First-principles data

Q: What does r2SCAN+rVV10 give for CrOF in Pca2_1, no. 29?
A: The average volume per atom is 10.2 Å³/atom.

Task: estimate the r2SCAN result for perovskite CaMoO3 (spin polarisation off).
Answer: average volume per atom 11.7 Å³/atom
When CaMoO3 (Pnma) is measured, the volume is 11.84 Å³/atom (diffraction).

Q: What does r2SCAN+U give for HgVO3 in R-3, no. 148?
A: The average volume per atom is 17.8 Å³/atom.

Task: estimate the r2SCAN result for TlAsTeO6 in P312.
Answer: average volume per atom 15.5 Å³/atom

Task: estimate the r2SCAN result for GdMo2SiC in Cmcm.
Answer: average volume per atom 16.3 Å³/atom

Task: estimate the r2SCAN result for Y2Co3Ga in R-3m, no. 166 (spin polarisation off).
Answer: average volume per atom 15.6 Å³/atom

Q: What does r2SCAN+U give for Ca2MnCl6 in C2/m, no. 12?
A: The average volume per atom is 35.1 Å³/atom.

Q: What does r2SCAN give for Sc2OsC2 in Immm, no. 71?
A: The average volume per atom is 11.9 Å³/atom.

Q: What does r2SCAN+rVV10 give for Lu(OH)3 (lutetium hydroxide) in P6_3, no. 173?
A: The average volume per atom is 9.3 Å³/atom.

Task: estimate the r2SCAN result for AgC4N3 in Ima2.
Answer: average volume per atom 16.0 Å³/atom

Task: estimate the r2SCAN result for ZrTiB2 in Pmn21.
Answer: average volume per atom 12.1 Å³/atom

Task: estimate the r2SCAN+U result for Cs2NiO3 in C2/m, no. 12.
Answer: average volume per atom 22.6 Å³/atom